Simulation summary

formula  space group  system  theory  remark  result  experimental value
Al₃AuSr₂Zn₄  P4̄m2, No. 115  neutral Al vacancy (4-fold site), 40-atom cell  SG4  -  N(E) within ~0.4 eV of EF 0.458 states/eV per atom  -
CaO₆Ru₂Sr  Amm2, No. 38  H at the O position (site 2 of 4), 1 in 18  r2SCAN+rVV10  doubtful: it includes the strain energy of another functional's geometry  substitution energy E_sub 3.06 eV  -
CCoZr  P6̄2m, No. 189  neutral Co vacancy, 27-atom cell, from the pure elements  r2SCAN+rVV10  doubtful: it includes the strain energy of another functional's geometry  formation energy 0.29 eV  -
Mn₃S₈Y₃  R3̄m, No. 166  -  PBEsol+DMFT  not the ground state  maximum PM-phase persistent d-shell moment 4.456 μ_B; largest unscreened (instantaneous) d-shell local moment 4.508 μ_B  -
Ti3Mo2  R-3m  (0001) surface, 9.1 Å film  DFT-PBEsol  -  surface formation energy 2.47 J/m^2  -
Ag₂Al₂CdHg₃S₈  C2, No. 5  -  DFT-PBEsol  -  E_f -0.47 eV per atom  -
BiYZr (100) surface  P4/nmm, No. 129  8.6 Å film  DFT-PBEsol  -  N(E) within ~0.2 eV of EF 1.261 states/eV per atom  -
Na3InSb2  P21/c  Sn substituting for Sb (site 3 of 4), 1 in 16  DFT-PBEsol  doubtful  substitution energy E_sub 0.90 eV  -
Ag₈In₃  C2/m, No. 12  -  DFT-PBEsol  -  E_f -0.06 eV per atom  -
GeO  Pmn21  -  rVV10  -  calculated lowest direct band-gap energy E_dir 2.065 eV  -
CrN₄Ti₂Zr (112̄0) surface  R3m, No. 160  7.6 Å film  DFT-PBEsol  -  mean distance to the closest neighbouring atom 2.012 angstrom; slab thickness between the outermost nuclei 6.223 angstrom; closest atom–atom distance 1.894 angstrom  -
As₂Co₂Ni₃  Ibam, No. 72  -  PET-OMat-S (machine-learned potential)  -  E_f -0.18 eV per atom  -
Cu2InGaTe4  I-42m  Si substituting for Ga, 1 in 4  DFT (r2SCAN)  -  lattice parameter along the a axis 6.185 angstrom; lattice constant c 12.07 angstrom; average distance from the dopant site to its 4 nearest neighbors 2.597 angstrom; ΔV/V (per-atom volumes) 0.236 %  -
Pd7B3  P63mc  -  DFT (LDA)  -  N(E) within ~0.4 eV of EF 0.345 states/eV per atom  -
CuLa₂Mg₄Pt (010) surface  Amm2, No. 38  4.3 Å film  DFT-PBEsol  -  work function φ 2.88 eV  -
ordered Ta₀.₅Nb₀.₅N  P3̄m1, No. 164  -  DFT-PBEsol  -  incompressibility 341 GPa  -
Al6Ge5  R-3c  Br substituting for Ge (4-fold site), 1 in 20  mBEEF  doubtful: it includes the strain energy of another functional's geometry  substitution energy E_sub 1.73 eV  -
CInTiV  P3̄m1, No. 164  neutral vanadium vacancy, 32-atom cell, from the pure elements  PET-OMat-S (machine-learned potential)  -  formation energy 3.15 eV  -
AgCu₇ (110) surface  P4/mmm, No. 123  9.2 Å film  HSE03  doubtful: it includes the strain energy of another functional's geometry  surface formation energy 1.20 J/m^2  -
AlMoNbTi  P4mm, No. 99  -  PET-OMat-S (machine-learned potential)  -  atomic volume 16.6 A^3/atom  -
IrSiY  Pnma, No. 62  -  r2SCAN+SOC  doubtful: it includes the strain energy of another functional's geometry  E_f -1.15 eV per atom  -
grossite (Al₄CaO₇)  -  Ge at the O position (site 1 of 4), 1 in 28  hybrid DFT (HSE06)  -  substitution energy E_sub 9.32 eV  -
CuGe₂LaRh (100) surface  I4̄m2, No. 119  4.2 Å film  DFT-PBEsol  -  work function φ 3.81 eV  -
Ni2AuCu  I-4m2  (100) surface, 3.7 Å film  EAM (force field)  -  surface formation energy 1.52 J/m^2  -
Hf6C5O  C2/m  -  DFT (r2SCAN)  doubtful  N(E) within ~0.4 eV of EF 0.197 states/eV per atom  -
AlAs₃Ga₅N₃ (101̄0) surface  P31m, No. 157  10.7 Å film  DFT (r2SCAN)  -  mean distance to the closest neighbouring atom 2.043 angstrom; slab thickness between the outermost nuclei 10.21 angstrom; closest atom–atom distance 1.865 angstrom  -
CGa₂NSc₄  P3̄m1, No. 164  neutral Ga-on-Sc antisite (next to 3 N), 32-atom cell  vdW-DF2  -  N(E) within ~0.4 eV of EF 0.461 states/eV per atom  -
AuCuO₂ (101̄0) surface  P6₃/mmc, No. 194  7.7 Å film  optPBE-vdW  -  work function φ 6.08 eV  -
GeScSe₃  Cmc2₁, No. 36  freestanding sheet, 1 layer  hybrid DFT (HSE06)  doubtful: it includes the strain energy of another functional's geometry  E_f -1.01 eV per atom  -
PtSiY₂  Amm2, No. 38  neutral Si vacancy, 24-atom cell, from the pure elements  hybrid DFT (HSE06)  doubtful: it includes the strain energy of another functional's geometry  formation energy 1.69 eV  -
Cu₂O₅Y₂  C2/m, No. 12  -  DFT (r2SCAN)  -  atomic volume 12.1 A^3/atom  Cu2O5Y2 (Pna21): volume 13.07 Å³/atom (diffraction)
Ta2O5  Cmmm  Pd substituting for Ta, 12.5% Pd  DFT (r2SCAN)  -  lattice parameter along the a axis 3.859 angstrom; cell length b 12.92 angstrom; lattice constant c 3.848 angstrom; average distance from the dopant site to its 6 nearest neighbors 1.963 angstrom; ΔV/V (per-atom volumes) -0.555 %  -